Computed values

Formula; Symmetry; Case; Theory; Mean atomic volume [Å³ per atom]; lab value
IrLaSe₂Sm₅; #38; -; MACE-MPA-0 (machine-learned potential); 26.6; -
CSe₂; #60; under 6 GPa pressure; r2SCAN+D4; 21.3; -
MoNb₂P₅Ta₂; #187; P6̄m2 atomic arrangement with 7% mixed pairs; DFT-PBEsol; 15.3; -
BaLi₂O₄Si; #121; biaxially strained by -2% in the (100) plane; r2SCAN+rVV10; 12.0; unstrained BaLi2O4Si (P63cm): volume 12.55 Å³/atom (298 K, diffraction)
Zr3PtPdNiAl3; P-62c; -; MACE-MPA-0 (machine-learned potential); 17.3; -
Cu₄NbTi₄W₃; #2; under 5 GPa pressure; HSE12s; 14.5; -
Hg₂InLiS₂Se₂; #81; -; DFT-r2SCAN; 26.0; -
cubic antiperovskite Ca₃OSn; -; -0.75% strain applied along the [111] axis; DFT (LDA); 20.8; unstrained Ca3OSn (Pm-3m): volume 22.59 Å³/atom (diffraction)
Al₃Ca₂MgNi₄; #115; -; DFT-r2SCAN; 17.2; -
Mg2HgZnSeTe3; P1; -; DFT-HSE06; 31.1; -
B₄P₅Sb; #160; -; DFT-r2SCAN; 14.2; -
CoGa₂La; #63; -; PET-OMat-S (machine-learned potential); 19.8; -